DFT results

hcp Ir (P63/mmc) by LDA => DOS within ~0.2 eV of E_F 1.149 states/eV per atom, average Fermi velocity 5.410 10⁵ m/s
Heusler Rh2CuSn (Fm-3m) by PBE => DOS within ~0.2 eV of E_F 0.401 states/eV per atom, average Fermi velocity 5.081 10⁵ m/s, isotropic shear modulus μ (Hill approximation) 64.56 GPa, Young's modulus (Voigt–Reuss–Hill average) 172.9 GPa, elastic stiffness constant C11 224.9 GPa, elastic stiffness constant C12 156.0 GPa
CoNiAl2 (P4/mmm), biaxial ε_∥ = +2.4%, (100) plane by PBEsol => DOS within ~0.2 eV of E_F 0.547 states/eV per atom, average Fermi velocity 3.996 10⁵ m/s, E_strain 9.357 meV/atom, mean in-plane stress σ_∥ (positive = tensile) 5.773 GPa
VNb2CN2 (P-6m2) by PBEsol => DOS within ~0.2 eV of E_F 0.420 states/eV per atom, polarization-averaged intraband plasma energy 3.734 eV, ab-plane unscreened plasma frequency 4.410 eV, product of resistivity and electron mean free path, averaged over directions 14.52 10⁻¹⁶ Ω m², resistivity–mean free path product in the basal plane 10.59 10⁻¹⁶ Ω m², ρ × λ parallel to the c axis 56.28 10⁻¹⁶ Ω m²
1T-TaS2, pressurized to 4 GPa by PBE+D3(BJ) => DOS within ~0.2 eV of E_F 0.431 states/eV per atom, average Fermi velocity 6.031 10⁵ m/s, polarization-averaged intraband plasma energy 5.127 eV, ab-plane unscreened plasma frequency 5.845 eV, Drude plasma energy ħω_p along the c axis 3.246 eV, product of resistivity and electron mean free path, averaged over directions 12.14 10⁻¹⁶ Ω m²; vs measured: TaS2 (P63/mmc): plasma energy 2.98 eV (roughly, in the basal plane, from the integrated optical conductivity, on a single crystal); TaS2 (P63/mmc) at ambient pressure: plasma energy 2.98 eV (single crystal, in the basal plane, in-plane reflectivity)
NbRuCoAl (P4mm), -2.4% biaxial strain in the (001) plane by PBE => DOS within ~0.2 eV of E_F 0.884 states/eV per atom, average Fermi velocity 2.633 10⁵ m/s, mean in-plane stress σ_∥ (positive = tensile) -5.158 GPa
W3Mo2 (I4/mmm) by LAK => DOS within ~0.2 eV of E_F 0.436 states/eV per atom
Ti2SiGe (P-6m2), biaxial ε_∥ = +2%, (11-20) plane by rSCAN (remark: doubtful) => DOS within ~0.2 eV of E_F 0.362 states/eV per atom
TiNbAl2 (Cmmm) by WC => DOS within ~0.2 eV of E_F 0.629 states/eV per atom, average Fermi velocity 4.235 10⁵ m/s
Ca3Pb (Pm-3m) by PBEsol (remark: doubtful) => DOS within ~0.2 eV of E_F 0.284 states/eV per atom
Zr2NbN3 (P-6) by LAK => DOS within ~0.2 eV of E_F 0.545 states/eV per atom
L12 NiPd3, fixed Al3Ni cell by LDA => DOS within ~0.2 eV of E_F 1.903 states/eV per atom, spin polarization near the Fermi level -51.38 %, max. atomic spin moment m_s 0.773 μ_B